Computed values

formula, space group, theory, energy of formation [eV/atom], lab value
ScAu, Pm-3m, revPBE+D3, -0.8, "formation enthalpy -152 kJ/mol, or -0.789 eV/atom"
CsCl-type thallium monoiodide, -, "HSE06, corrected for spin-orbit coupling", -0.6, "TlI (Cmcm): formation enthalpy -123.9 kJ/mol, or -0.6421 eV/atom (298 K)"
B2 TiOs, "Pm-3m, No. 221", r2SCAN meta-GGA, -0.8, -
B2 ScPt, Pm-3m, rVV10, -1.2, "formation enthalpy -209.6 kJ/mol, or -1.086 eV/atom"
huebnerite manganese tungsten oxide, -, vdW-DF3-opt2, -2.1, "formation enthalpy -1305 kJ/mol (monoclinic, 298 K)"
PGO, "P3, No. 143", r2SCAN+D4, -1.6, -
Er2CdS4, "Fd-3m, No. 227", GGA-PBE, -1.7, -
KBiSe2, R-3m, r2SCAN-L, -0.9, -
pyrochlore Y2Ti2O7, Fd-3m, r2SCAN+D3, -3.7, formation enthalpy -3874 kJ/mol (298 K)
LaCoGe3, "I4mm, No. 107", vdW-DF3-opt2, -0.6, -
YGG, "Ia-3d, No. 230", LAK, -2.8, -
hexagonal La2O3, P-3m1, B3LYP, -3.7, "formation enthalpy -1793.7 kJ/mol (A-type, 298 K)"
DyVO4, I41/amd, HSEsol, -3.2, -
potassium iodide, "Fm-3m, No. 225", vdW-DF-cx, -1.5, "formation enthalpy -327.6 kJ/mol (NaCl type, 298 K)"
BGSe, "Pc, No. 7", r2SCAN+D4, -1.0, -
alpha-bismuth sesquioxide, -, "BEEF-vdW, with its ensemble's spread", -1.2, formation enthalpy -577 kJ/mol (298 K)
Mn2Mo3O8, "P63mc, No. 186", r2SCAN+D4, -2.1, -
tetragonal barium dicarbide, "I4/mmm, No. 139", RPBE, 0.0, formation enthalpy -18 kcal/mol (298 K)
EuCdGeS4, "Ama2, No. 40", RPBE, -0.9, -
Fe2Ge3, "P-4c2, No. 116", revPBE+D3, -0.2, -
CsLaP4O12, "P21, No. 4", r2SCAN meta-GGA, -2.7, -
CsCl-type YCu, -, r2SCAN meta-GGA, -0.2, formation enthalpy -0.2 eV/atom
C15 HfMo2, -, "MACE-MPA-0 (a learned potential that was trained on PBE), at its own relaxed structure and not DFT's", -0.2, "formation enthalpy -19.2 kJ/mol (powder, high-temperature direct synthesis calorimetry)"
FeB-type YPt, -, rVV10, -1.3, "formation enthalpy -208 kJ/mol, or -1.078 eV/atom (powder, direct synthesis calorimetry at 1473 K)"